Computed values

| Formula | Space group | Case | experiment | Method | Remark | Result |
|---|---|---|---|---|---|---|
| layered LiNbO<sub>2</sub> | - | (0001)-plane biaxial strain: +3% | - | r2SCAN | - | calculated E<sub>gap</sub> 1.61 eV |
| Ni | Fm-3m | - | bulk modulus = 176 GPa (polycrystal, annealed, commercial purity) | PBE | - | compression modulus 206 GPa |
| ZnSnCl6 | - | sheet, on the lattice of ZnGeCl6 | - | HSE06@PBE | - | calculated E<sub>gap</sub> 4.55 eV |
| SrCu<sub>2</sub>B<sub>2</sub>O<sub>6</sub> | I4/mcm | (100)-plane biaxial strain: +3% | unstrained SrCu2B2O6 (tetragonal, I-42m): density = 4.1 g/cm³; unstrained SrCu2B2O6 (I4/mcm): a = 9.001, c = 6.655 Å (diffraction) | PBE | not the ground state | c 7.084 Å; density ρ 3.701 g/cc; average distance from each atom to its closest neighbor 1.605 Å; distance from copper to the closest atom in its first coordination shell 1.931 Å; longest Cu bond length in the first coordination shell 2.008 Å |
| HfTaCSi | R3m | lattice fixed to that of HfWCSi | - | PBEsol | - | density of states within about 0.2 eV of the Fermi energy 0.702 states/eV per atom; ⟨v<sub>F</sub>⟩ 3.576 10⁵ m/s |
| GeS<sub>2</sub> | - | two-dimensional (2D) nanosheet, in-plane ε<sub>xx</sub> = ε<sub>yy</sub> = +0.8% | - | HSE06 | - | calculated smallest direct gap 2.725 eV |
| CdAl<sub>2</sub>Te<sub>4</sub> | Fd-3m | - | - | SCAN | - | atomic volume 29.2 Å^3/atom |
| MgZn<sub>3</sub>O<sub>4</sub> | Cm | - | - | PBE+D3(BJ) | - | electron effective mass m* 0.20 m_0 |
| YLuO<sub>3</sub> | P3m1 | under uniaxial strain of +2.4% in the [0001] direction, other dimensions fixed | - | r2SCAN | - | ΔE vs. the undeformed cell 4.072 meV atom⁻¹; uniaxial stress (tension positive) 4.408 GPa |
| Mn<sub>2</sub>BiI | P3m1 | - | - | PBE+U | - | net magnetization 0.00 μB/atom |
| cubic diamond (C) | - | (001)-plane biaxial strain: +2.4% | - | LCBOP (force field) | - | lowest zone-center optical phonon frequency (negative if imaginary) 862.9 cm^-1 |
| FeTe | - | two-dimensional (2D) nanosheet | - | r2SCAN | doubtful; without LO-TO splitting | ω<sub>max</sub>(Γ) 256 cm^-1 |
| GeSi<sub>2</sub>O<sub>6</sub> | C2 | (001)-plane biaxial strain: +1.2% | - | HSE06 | - | calculated smallest direct gap 6.888 eV |
| Zn7S4Se3 | R3m | +2.4% biaxial strain in the (0001) plane | - | PBEsol | - | ΔE vs. the undeformed cell 9.895 meV atom⁻¹; mean in-plane stress σ<sub>∥</sub> (positive = tensile) 3.253 GPa |
| GaBAsSb | P3m1 | - | - | LDA | - | density of states within about 0.2 eV of the Fermi energy 0.374 states/eV per atom; ⟨v<sub>F</sub>⟩ 8.869 10⁵ m/s |
| LuScB<sub>2</sub>S<sub>6</sub> | R-3 | - | - | PET-OMat-S+D3(BJ) (machine-learned potential) | - | G<sub>H</sub> 30.01 GPa; Hill-averaged Young's modulus 79.44 GPa; C11 136.2 GPa; C12 66.42 GPa; C13 55.80 GPa; C33 79.46 GPa |
| Zr6AlSiC4 | P-6m2 | - | - | PET-MAD-S 1.6 (machine-learned potential) | - | lowest zone-center optical phonon frequency (negative if imaginary) 57.11 cm^-1 |
| CuCoPtNi | Pmmm | - | - | SevenNet-l3i5 (machine-learned potential) | - | atomic volume 12.4 Å^3/atom |
| CuSbF<sub>4</sub> | Cmmm | - | - | PW91 | - | atomic volume 15.2 Å^3/atom |
| LaH2F | P6/mmm | +1.6% uniaxial strain along [11-20], other dimensions held | - | HSE06@PBE | - | calculated smallest direct gap 3.192 eV |
| W<sub>2</sub>VGeSi<sub>5</sub> | Cm | - | - | PBE | - | atomic volume 13.7 Å^3/atom |
| cubic perovskite KNbO<sub>3</sub> | - | (001)-plane biaxial strain: +1.5% | unstrained KNbO3 (P4mm): volume = 12.98 Å³/atom (diffraction) | PBEsol | - | atomic volume 13.0 Å^3/atom |
| CrOsO<sub>6</sub> | P4/mbm | (001)-plane biaxial strain: +1% | - | r2SCAN | doubtful | distance from oxygen to the closest atom in its first coordination shell 1.816 Å; longest O bond length in the first coordination shell 1.871 Å |
| LiRhIn2 | Fm-3m | - | - | MS2 | - | density of states within about 0.2 eV of the Fermi energy 0.367 states/eV per atom; ⟨v<sub>F</sub>⟩ 9.114 10⁵ m/s |